PdNiGeSi in P21/m was studied in optB88-vdW, where its density of states within about 0.2 eV of the Fermi level equals 0.361 states/eV per atom. Within GGA-PBE, NbV2TaSi4 in Pmmm, no. 47 (pressure: 12 GPa) is found to have a density of states within about 0.2 eV of the Fermi level of 0.613 states/eV per atom. AlB2-type niobium diboride (+1% uniaxial strain parallel to [0001]) was studied in DFT-LDA, where its density of states within about 0.2 eV of the Fermi level equals 0.342 states/eV per atom and its mean Fermi velocity equals 8.264 10⁵ m/s. Within GGA-PBEsol, Zn2La in Imma, no. 74 (+1.6% equibiaxial strain in (001), other strain components zero) is found to have a density of states within about 0.2 eV of the Fermi level of 0.820 states/eV per atom, an energy relative to the unstrained cell of 4.291 meV/atom and a mean in-plane stress, positive in tension of 2.207 GPa. rutile tungsten dioxide (ε_biax = -0.8% in the (001) plane) was studied in GGA-PBE, where its density of states within about 0.2 eV of the Fermi level equals 0.313 states/eV per atom, its energy relative to the unstrained cell equals 2.921 meV/atom and its mean in-plane stress, positive in tension equals -5.273 GPa. Within GGA-PBEsol, PtLi2Sb in F-43m, no. 216 is found to have a density of states within about 0.2 eV of the Fermi level of 0.314 states/eV per atom and a mean Fermi velocity of 8.078 10⁵ m/s. NiPtGeSi in Pm, no. 6 (pressure: 15 GPa) was studied in SCAN, where its density of states within about 0.2 eV of the Fermi level equals 0.289 states/eV per atom. Within GGA-PBEsol, VTa3 in Cmmm, no. 65 is found to have a density of states within about 0.2 eV of the Fermi level of 1.474 states/eV per atom and a mean Fermi velocity of 3.745 10⁵ m/s. NiPtSi4 in R-3m, no. 166 was studied in GGA-PBE, where its density of states within about 0.2 eV of the Fermi level equals 0.325 states/eV per atom. MoGeSi in I4mm, no. 107 (+1.5% uniaxial strain parallel to [110]) was studied in DFT-LDA (remark: doubtful), where its density of states within about 0.2 eV of the Fermi level equals 0.146 states/eV per atom. Within GGA-PBE, RuSnAs2 in R3m, no. 160 is found to have a density of states within about 0.2 eV of the Fermi level of 0.601 states/eV per atom and a mean Fermi velocity of 4.738 10⁵ m/s. Within r²SCAN, C40 niobium disilicide in P6222, no. 180 is found to have a density of states within about 0.2 eV of the Fermi level of 0.351 states/eV per atom, a shear modulus (Hill average) of 152.1 GPa, a Young's modulus (Hill average) of 357.7 GPa, an elastic constant C11 of 368.0 GPa, an elastic constant C12 of 68.68 GPa and an elastic constant C13 of 81.50 GPa. Experimentally, it has a shear modulus of 153.2 GPa (single crystal, resonant ultrasound spectroscopy), a Young's modulus of 362.8 GPa (single crystal, resonant ultrasound spectroscopy), a C11 of 380.2 GPa (single crystal, resonant ultrasound spectroscopy), a C12 of 75.9 GPa (single crystal, resonant ultrasound spectroscopy) and a C13 of 88.3 GPa (single crystal, resonant ultrasound spectroscopy). SnTi2 in P63/mmc, no. 194 (pressure: 2.5 GPa) was studied in GGA-PBEsol (remark: doubtful), where its density of states within about 0.2 eV of the Fermi level equals 0.532 states/eV per atom. MoMg2C2F in P-6m2, no. 187 was studied in GGA-PBEsol, where its density of states within about 0.2 eV of the Fermi level equals 0.551 states/eV per atom. Zr2NSe in P4/mmm, no. 123 (keeping the Zr2NS lattice) was studied in GGA-PBE, where its density of states within about 0.2 eV of the Fermi level equals 0.540 states/eV per atom and its mean Fermi velocity equals 7.670 10⁵ m/s. Within WC, Mn6RuPtN2 in P4/mmm (remark: doubtful) is found to have a density of states within about 0.2 eV of the Fermi level of 0.850 states/eV per atom, a spin polarisation near the Fermi level of 30.13 % and a largest spin moment on one atom of 2.690 μB. GdZnPb in P63/mmc was studied in GGA-PBEsol (remark: doubtful), where its density of states within about 0.2 eV of the Fermi level equals 0.842 states/eV per atom and its spin polarisation near the Fermi level equals -44.10 %. Within GGA-PBE, TaP (tantalum phosphide) in P-6m2, no. 187 (ε_biax = -0.75% in the (11-20) plane) is found to have a density of states within about 0.2 eV of the Fermi level of 0.152 states/eV per atom, a mean Fermi velocity of 4.081 10⁵ m/s, an energy relative to the unstrained cell of 2.273 meV/atom and a mean in-plane stress, positive in tension of -2.978 GPa. Within GGA-PBE, Cu3Au-type InLa3 is found to have a density of states within about 0.2 eV of the Fermi level of 1.470 states/eV per atom and a mean Fermi velocity of 2.831 10⁵ m/s. Within DFT-LDA, Sn4SiGe5 in Imm2, no. 44 (+3% equibiaxial strain in (001), other strain components zero) is found to have a density of states within about 0.2 eV of the Fermi level of 0.070 states/eV per atom, an energy relative to the unstrained cell of 18.62 meV/atom and a mean in-plane stress, positive in tension of 3.582 GPa. Within optB88-vdW, V3B4 in Immm, no. 71 (ε_biax = +0.8% in the (001) plane) is found to have a density of states within about 0.2 eV of the Fermi level of 0.438 states/eV per atom, an energy relative to the unstrained cell of 2.089 meV/atom and a mean in-plane stress, positive in tension of 4.980 GPa. Co2FeMn in P2/m, no. 10 (ε_biax = +2.4% in the (010) plane) was studied in DFT-LDA, where its density of states within about 0.2 eV of the Fermi level equals 0.933 states/eV per atom, its mean Fermi velocity equals 2.861 10⁵ m/s, its spin polarisation near the Fermi level equals -11.62 % and its largest spin moment on one atom equals 2.841 μB. NaGa4 in I4/mmm (+1% uniaxial strain along [001]) was studied in GGA-PBEsol, where its density of states within about 0.2 eV of the Fermi level equals 0.206 states/eV per atom, its energy relative to the unstrained cell equals 0.749 meV/atom and its uniaxial stress, positive in tension equals 1.093 GPa. Li3MoI6 in Fm-3m (at 15 GPa) was studied in WC, where its density of states within about 0.2 eV of the Fermi level equals 0.523 states/eV per atom. Within GFN1-xTB (tight binding), Si2CGe in P-4m2, no. 115 (-3% strain along [100], no Poisson relaxation) is found to have a density of states within about 0.2 eV of the Fermi level of 0.133 states/eV per atom, an energy relative to the unstrained cell of 10.34 meV/atom and a uniaxial stress, positive in tension of -6.814 GPa. PdPtSi4 in R-3m, no. 166 was studied in GGA-PBEsol, where its density of states within about 0.2 eV of the Fermi level equals 0.460 states/eV per atom. CsCl-type ruthenium monosilicide (+2% equibiaxial strain in (001), other strain components zero) was studied in GGA-PBE, where its density of states within about 0.2 eV of the Fermi level equals 0.133 states/eV per atom. VHfN2 in P4/mmm, no. 123 was studied in GGA-PBE, where its density of states within about 0.2 eV of the Fermi level equals 0.660 states/eV per atom and its mean Fermi velocity equals 3.765 10⁵ m/s. CuAl2 (copper dialuminide) in I4/mmm, no. 139 (ε_biax = +2.4% in the (001) plane) was studied in AM05, where its density of states within about 0.2 eV of the Fermi level equals 0.376 states/eV per atom and its mean Fermi velocity equals 10.80 10⁵ m/s. Within GGA-PBE, TaTiVC3 in I4mm, no. 107 (ε_biax = -0.8% in the (001) plane) is found to have a density of states within about 0.2 eV of the Fermi level of 0.432 states/eV per atom, an energy relative to the unstrained cell of 2.836 meV/atom and a mean in-plane stress, positive in tension of -5.829 GPa. Within r2SCAN+D3(BJ), WVS4 in P-6m2 (+1% biaxial strain in the (0001) plane) is found to have a density of states within about 0.2 eV of the Fermi level of 0.148 states/eV per atom, a spin polarisation near the Fermi level of -61.15 % and a largest spin moment on one atom of 0.870 μB. Within DFT-LDA, NiCoK2F6 in P4/mmm, no. 123 (remark: doubtful: a missing or small moment may come from starting with too little spin, or none) is found to have a density of states within about 0.2 eV of the Fermi level of 0.674 states/eV per atom.